{"compound": "CdCr₂O₇", "space_group": "No. 167", "method": "r2SCAN+U", "ΔE_f [eV/atom]": -1.6}
{"compound": "PbFeO(BO₃)", "space_group": "No. 62", "method": "hybrid DFT (HSE06)", "ΔE_f [eV/atom]": -1.7}
{"compound": "K₂SiH₇", "space_group": "No. 166", "method": "DFT-PBE", "ΔE_f [eV/atom]": -0.1}
{"compound": "K₂Cu₈S₇", "space_group": "No. 156", "method": "DFT (r2SCAN)", "ΔE_f [eV/atom]": -0.5}
{"compound": "Cs2PtI2Cl4", "space_group": "I4/mmm", "method": "r2SCAN+rVV10", "ΔE_f [eV/atom]": -1.4}
{"compound": "MgCoRuSn", "space_group": "F-43m", "method": "DFT (r2SCAN)", "ΔE_f [eV/atom]": -0.1}
{"compound": "BaAgBi", "space_group": "No. 194", "method": "hybrid DFT (HSE06)", "ΔE_f [eV/atom]": -0.8}
{"compound": "Cd2In2S5", "space_group": "R3m", "system": "no spin", "method": "r2SCAN+rVV10", "ΔE_f [eV/atom]": -0.7}
{"compound": "LiMgInO₃", "space_group": "No. 44", "method": "hybrid DFT (HSE06)", "ΔE_f [eV/atom]": -2.1}
{"compound": "Co₃Al₃Si₄", "space_group": "No. 229", "method": "DFT-PBE", "ΔE_f [eV/atom]": -0.5}
{"compound": "strontium silicofluoride", "space_group": "No. 132", "method": "DFT (r2SCAN)", "ΔE_f [eV/atom]": -3.8}
{"compound": "BaBi₂O₄", "space_group": "No. 139", "method": "r2SCAN+rVV10", "ΔE_f [eV/atom]": -1.7}
{"compound": "Li₃Ni₄NbO₈", "space_group": "No. 12", "method": "r2SCAN+U", "ΔE_f [eV/atom]": -1.9}
{"compound": "Mn11Cu2Ga7", "space_group": "P4/mmm", "method": "DFT (r2SCAN)", "ΔE_f [eV/atom]": -0.2}
{"compound": "CsKNaSb", "space_group": "No. 216", "method": "DFT (r2SCAN)", "ΔE_f [eV/atom]": -0.5}
{"compound": "potassium ozonide", "space_group": "No. 140", "method": "DFT-PBEsol", "ΔE_f [eV/atom]": -0.7, "experiment": "formation enthalpy -259.8 kJ/mol, or -0.6732 eV/atom (powder)"}